Computed values

MACE-MPA-0 (machine-learned potential) predicts that PbGe3Se2Te2 (C2/m, monoclinic) has a shear modulus (Hill average) of 22.38 GPa, a Young's modulus (Hill average) of 55.84 GPa, a Poisson's ratio (Hill average) of 0.247, a longitudinal speed of sound in a polycrystal of 3.209 km/s, a transverse speed of sound in a polycrystal of 1.859 km/s and an elastic Debye temperature of 205.1 K. DFT-PBEsol gives La2YLuO6 (P3m1) a shear modulus (Hill average) of 35.21 GPa, a Young's modulus (Hill average) of 97.21 GPa, an elastic constant C11 of 224.6 GPa, an elastic constant C12 of 151.5 GPa and an elastic constant C13 of 90.76 GPa. rigid-ion Morse (force field) gives SnSiO4 (Cmmm, orthorhombic) a shear modulus (Hill average) of 118.3 GPa, a Young's modulus (Hill average) of 308.2 GPa, a Poisson's ratio (Hill average) of 0.302, a longitudinal speed of sound in a polycrystal of 8.489 km/s, a transverse speed of sound in a polycrystal of 4.522 km/s and an elastic Debye temperature of 696.3 K. DFT-PBEsol gives lanthanum oxide (P-3m1, trigonal) (on the lattice of Y2O3) a shear modulus (Hill average) of 65.31 GPa, a Young's modulus (Hill average) of 180.5 GPa, an elastic constant C11 of 393.2 GPa, an elastic constant C12 of 299.0 GPa and an elastic constant C13 of 213.0 GPa. DFT-PBEsol predicts that barium zirconium sulfide (Pnma, orthorhombic) (on the lattice of BaZrSe3) has a shear modulus (Hill average) of 20.93 GPa, a Young's modulus (Hill average) of 50.54 GPa, a Poisson's ratio (Hill average) of 0.207, a longitudinal speed of sound in a polycrystal of 3.727 km/s and a transverse speed of sound in a polycrystal of 2.264 km/s. As measured, unstrained BaZrS3 (Pnma) has a Young's modulus of 84.2 GPa (single crystal, nanoindentation). DFT-r2SCAN gives SnNF (F-43m, cubic) a shear modulus (Hill average) of 86.69 GPa, a Young's modulus (Hill average) of 222.1 GPa, an elastic constant C11 of 401.8 GPa, an elastic constant C12 of 52.75 GPa and an elastic constant C44 of 52.03 GPa. MACE-MPA-0+D3(BJ) (machine-learned potential) predicts that In8Te2Se5S (Pm) has a shear modulus (Hill average) of 13.17 GPa and a Young's modulus (Hill average) of 34.07 GPa. MACE-MPA-0 (machine-learned potential) gives AlN (F-43m) a shear modulus (Hill average) of 116.0 GPa, a Young's modulus (Hill average) of 293.2 GPa, an elastic constant C11 of 298.6 GPa, an elastic constant C12 of 160.4 GPa and an elastic constant C44 of 164.2 GPa. In the lab, AlN (P63mc) shows a shear modulus of 131 GPa (ceramic, average over several tests, plate impact tests) and a Young's modulus of 345 GPa (bulk value). PET-OMAD-S (machine-learned potential) predicts that TaNbBi2 (Cm, monoclinic) has a shear modulus (Hill average) of 42.71 GPa, a Young's modulus (Hill average) of 114.3 GPa, a Poisson's ratio (Hill average) of 0.338, a longitudinal speed of sound in a polycrystal of 3.688 km/s, a transverse speed of sound in a polycrystal of 1.826 km/s and an elastic Debye temperature of 216.4 K. DFT-r2SCAN gives GeSi7 (Pm, monoclinic) (on the lattice of PbSi7) a shear modulus (Hill average) of 61.99 GPa, a Young's modulus (Hill average) of 141.3 GPa, a Poisson's ratio (Hill average) of 0.140, a longitudinal speed of sound in a polycrystal of 7.653 km/s and a transverse speed of sound in a polycrystal of 4.952 km/s. SevenNet-l3i5+D3(BJ) (machine-learned potential) predicts that MgCdHf2O6 (R3, rhombohedral) has a shear modulus (Hill average) of 56.99 GPa, a Young's modulus (Hill average) of 151.1 GPa, an elastic constant C11 of 274.1 GPa, an elastic constant C12 of 145.3 GPa, an elastic constant C13 of 84.38 GPa and an elastic constant C33 of 179.5 GPa. MACE-MPA-0 (machine-learned potential) predicts that B1 scandium monoselenide has a shear modulus (Hill average) of 38.41 GPa, a Young's modulus (Hill average) of 97.94 GPa, an elastic constant C11 of 187.2 GPa, an elastic constant C12 of 15.12 GPa, an elastic constant C44 of 20.85 GPa and a Poisson's ratio (Hill average) of 0.275. PET-MAD-S 1.6 (machine-learned potential) gives Na2SrCdSb2 (Pmc21) a shear modulus (Hill average) of 15.59 GPa, a Young's modulus (Hill average) of 39.89 GPa, a Poisson's ratio (Hill average) of 0.279, a longitudinal speed of sound in a polycrystal of 3.323 km/s, a transverse speed of sound in a polycrystal of 1.839 km/s and an elastic Debye temperature of 197.7 K. PET-OMat-S (machine-learned potential) gives Fe2BiAsO6 (R3) a shear modulus (Hill average) of 21.50 GPa, a Young's modulus (Hill average) of 57.27 GPa, an elastic constant C11 of 143.5 GPa, an elastic constant C12 of 66.60 GPa, an elastic constant C13 of 8.44 GPa and an elastic constant C33 of 91.23 GPa. PET-MAD-S 1.6 (machine-learned potential) gives STiO4 (Cmmm, orthorhombic) a shear modulus (Hill average) of 82.53 GPa, a Young's modulus (Hill average) of 213.5 GPa, a Poisson's ratio (Hill average) of 0.293, a longitudinal speed of sound in a polycrystal of 8.426 km/s, a transverse speed of sound in a polycrystal of 4.556 km/s and an elastic Debye temperature of 702.2 K. PET-MAD-S 1.6 (machine-learned potential) predicts that Tl2Ga2S3Se (Pm, monoclinic) has a shear modulus (Hill average) of 18.93 GPa, a Young's modulus (Hill average) of 45.90 GPa, a Poisson's ratio (Hill average) of 0.213, a longitudinal speed of sound in a polycrystal of 2.894 km/s, a transverse speed of sound in a polycrystal of 1.748 km/s and an elastic Debye temperature of 198.8 K. PET-OMAD-S (machine-learned potential) gives PtAu3 (Pm-3m, cubic) (on the lattice of Ru3Pt) a shear modulus (Hill average) of 92.41 GPa, a Young's modulus (Hill average) of 260.7 GPa, an elastic constant C11 of 548.0 GPa, an elastic constant C12 of 454.6 GPa, an elastic constant C44 of 145.6 GPa and a Poisson's ratio (Hill average) of 0.411. EAM (force field) predicts that face-centered cubic gold has a shear modulus (Hill average) of 30.07 GPa, a Young's modulus (Hill average) of 84.44 GPa, an elastic constant C11 of 168.8 GPa, an elastic constant C12 of 135.3 GPa, an elastic constant C44 of 44.50 GPa and a Poisson's ratio (Hill average) of 0.404. In experiments on it, the shear modulus is 28.5 GPa (polycrystal, hard drawn), the Young's modulus is 78.5 GPa (fcc), the C11 is 186 GPa (fcc), the C12 is 157 GPa (fcc, single crystal, 298 K), the C44 is 42 GPa (fcc) and the Poisson's ratio is 0.42 (fcc, as drawn). Stillinger-Weber (force field) gives Cd3Hg4S4Se3 (R3m, rhombohedral) a shear modulus (Hill average) of 27.45 GPa, a Young's modulus (Hill average) of 71.37 GPa, an elastic constant C11 of 99.12 GPa, an elastic constant C12 of 40.55 GPa, an elastic constant C13 of 38.08 GPa and an elastic constant C33 of 103.0 GPa. MACE-MPA-0+D3(BJ) (machine-learned potential) predicts that TiNbI8 (C2) has a shear modulus (Hill average) of 8.08 GPa, a Young's modulus (Hill average) of 20.03 GPa and a Poisson's ratio (Hill average) of 0.239. PET-OMAD-S+D3(BJ) (machine-learned potential) predicts that CuCaP (P-62m) has a shear modulus (Hill average) of 66.41 GPa, a Young's modulus (Hill average) of 162.1 GPa, an elastic constant C11 of 168.7 GPa, an elastic constant C12 of 50.95 GPa, an elastic constant C13 of 61.68 GPa and an elastic constant C33 of 185.0 GPa. MEAM (force field) gives MnCo3 (P4/mmm, tetragonal) a shear modulus (Hill average) of 45.71 GPa, a Young's modulus (Hill average) of 126.8 GPa, an elastic constant C11 of 198.1 GPa, an elastic constant C12 of 186.6 GPa, an elastic constant C13 of 177.4 GPa and an elastic constant C33 of 208.2 GPa. CHGNet 0.3.0 (machine-learned potential) predicts that Sr2GaVO6 (Fm-3m) has a shear modulus (Hill average) of 62.67 GPa, a Young's modulus (Hill average) of 163.4 GPa, an elastic constant C11 of 198.4 GPa, an elastic constant C12 of 109.2 GPa, an elastic constant C44 of 78.69 GPa and a Poisson's ratio (Hill average) of 0.304. PBE+D3(BJ) gives Hf3S4Se2 (P-3m1, trigonal) a shear modulus (Hill average) of 26.78 GPa, a Young's modulus (Hill average) of 64.74 GPa, an elastic constant C11 of 128.2 GPa, an elastic constant C12 of 22.00 GPa, an elastic constant C13 of 9.01 GPa and an elastic constant C33 of 43.97 GPa. SevenNet-0 (machine-learned potential) predicts that HfZr2NbO8 (P-4m2) has a shear modulus (Hill average) of 32.49 GPa, a Young's modulus (Hill average) of 91.23 GPa, an elastic constant C11 of 307.2 GPa, an elastic constant C12 of 204.9 GPa, an elastic constant C13 of 64.90 GPa and an elastic constant C33 of 217.4 GPa. optB88-vdW predicts that rock-salt CdS (Fm-3m) has a shear modulus (Hill average) of 36.80 GPa, a Young's modulus (Hill average) of 94.90 GPa, an energy relative to the wurtzite structure of 55.12 meV/atom, a Poisson's ratio (Hill average) of 0.289, a longitudinal speed of sound in a polycrystal of 4.651 km/s and a transverse speed of sound in a polycrystal of 2.532 km/s. As measured, CdS (P63mc) has a Young's modulus of 45 GPa, a Poisson's ratio of 0.364 (isotropic average of measured elastic constants) and a longitudinal speed of sound of 4.5 km/s (300 K). As measured, CdS (hexagonal, P63mc) has a shear modulus of 15 GPa (293 K, polycrystal average from single-crystal data). As measured, CdS (wurtzite, P63mc) has a transverse speed of sound of 1.84 km/s. DFT (LDA) predicts that potassium trisulfide (Pnma, orthorhombic) has a shear modulus (Hill average) of 11.84 GPa, a Young's modulus (Hill average) of 30.65 GPa, a Poisson's ratio (Hill average) of 0.294, a longitudinal speed of sound in a polycrystal of 4.132 km/s and a transverse speed of sound in a polycrystal of 2.232 km/s. PET-OMat-S (machine-learned potential) predicts that Hf2ZrV2O10 (R3m, rhombohedral) has a shear modulus (Hill average) of 117.9 GPa, a Young's modulus (Hill average) of 305.0 GPa, an elastic constant C11 of 400.2 GPa, an elastic constant C12 of 142.2 GPa, an elastic constant C13 of 198.9 GPa and an elastic constant C33 of 330.2 GPa. MACE-MPA-0 (machine-learned potential) gives InGaAlAs3 (P3m1, trigonal) a shear modulus (Hill average) of 25.78 GPa, a Young's modulus (Hill average) of 67.56 GPa, an elastic constant C11 of 103.0 GPa, an elastic constant C12 of 41.92 GPa, an elastic constant C13 of 32.47 GPa and an elastic constant C33 of 115.0 GPa. MACE-MPA-0 (machine-learned potential) gives ScZnInO4 (R3m, rhombohedral) a shear modulus (Hill average) of 48.05 GPa, a Young's modulus (Hill average) of 128.8 GPa, an elastic constant C11 of 226.1 GPa, an elastic constant C12 of 145.2 GPa, an elastic constant C13 of 82.35 GPa and an elastic constant C33 of 174.5 GPa. PBE+D3(BJ) predicts that 4H-SnS2 (P63mc) has a shear modulus (Hill average) of 23.24 GPa, a Young's modulus (Hill average) of 57.15 GPa, an elastic constant C11 of 125.4 GPa, an elastic constant C12 of 32.72 GPa and an elastic constant C13 of 12.33 GPa. MACE-MPA-0 (machine-learned potential) predicts that Ag5AsS4 (Cmc21) has a shear modulus (Hill average) of 9.29 GPa, a Young's modulus (Hill average) of 24.20 GPa, a Poisson's ratio (Hill average) of 0.303, a longitudinal speed of sound in a polycrystal of 2.415 km/s, a transverse speed of sound in a polycrystal of 1.284 km/s and an elastic Debye temperature of 152.7 K.